DFT results

At the r²SCAN+U level, Ta2MnZn2O8 (C2/c) shows an average volume per atom of 11.5 A^3/atom. As measured, it has a volume of 11.48 Å³/atom (diffraction).